DFT results

| formula | space group | case | functional | remark | result | observed |
|---|---|---|---|---|---|---|
| IrOs5 | No. 38 | - | PET-OMat-S (machine-learned potential) | - | formation energy from the elements -0.01 eV per atom | - |
| Mo8Ta | No. 139 | at 3 gigapascals | PBEsol | - | computed E_gap 0.00 eV | - |
| AlHO5Se | No. 15 | - | HSE06 | - | computed E_gap 5.37 eV | - |
| In3SSe2 | No. 156 | - | MACE-MPA-0+D3(BJ) (machine-learned potential) | - | formation energy from the elements -0.53 eV per atom | - |
| CTe2 | Pbcn | - | HSE06+D3 | doubtful | electron effective mass 0.74 m0 | - |
| Co2Pt | No. 164 | +2% equibiaxial strain in (0001) | PBEsol | - | mean biaxial stress (tension positive) 9.118 GPa | - |
| ordered Sn0.25Si0.75O2 | No. 65 | - | DD-PBE0 | - | computed E_gap 6.28 eV | - |
| Ag5Mg4Sr | No. 123 | - | HSE06 | - | computed E_gap 0.00 eV | - |
| Cr8Ir | No. 139 | [001] axis strained uniaxially by -1.5% | AM05 | - | DOS near E_F (about ±0.2 eV) 1.048 states/eV per atom | - |
| Pb2Se3Sr | No. 71 | - | PET-OMAD-S (machine-learned potential) | without LO-TO splitting | ω_max(Γ) 151 cm^-1 | - |
| RuCoPbO6 | P312 | -1.5% uniaxial strain along [0001] | PBEsol+DMFT | - | max. long-lived d moment (PM state) 1.279 Bohr magnetons; highest instantaneous on-site magnetic moment of the d electrons 2.036 Bohr magnetons | - |
| Al5HfRh2 | No. 8 | - | PET-OMAD-S (machine-learned potential) | - | mean atomic volume 15.5 A^3/atom | - |
| CoCu6Ni | No. 187 | - | PBEsol | doubtful | spin polarisation near the Fermi level -27.74 % | - |
| Co2GaHf2Pt2Zn | No. 115 | at 4.5 gigapascals | r2SCAN | - | DOS near E_F (about ±0.2 eV) 0.228 states/eV per atom; spin polarisation near the Fermi level 96.70 %; maximum spin magnetic moment on a single atom 1.539 Bohr magnetons | - |
| I6NaTa | No. 12 | +2% biaxial strain in (010), no Poisson relaxation | HSE06+D3 | - | average nearest-neighbor distance ⟨d_NN⟩ 2.794 Å; minimum first-shell distance around Na 3.163 Å; maximum distance from Na to its first-shell neighbors 3.497 Å | - |
| C3H12GaN | R3m | at 4 GPa | rVV10 | - | mean atomic volume 7.6 A^3/atom | C3H12GaN (R3m) at ambient pressure: volume = 9.78 Å³/atom (150 K, diffraction) |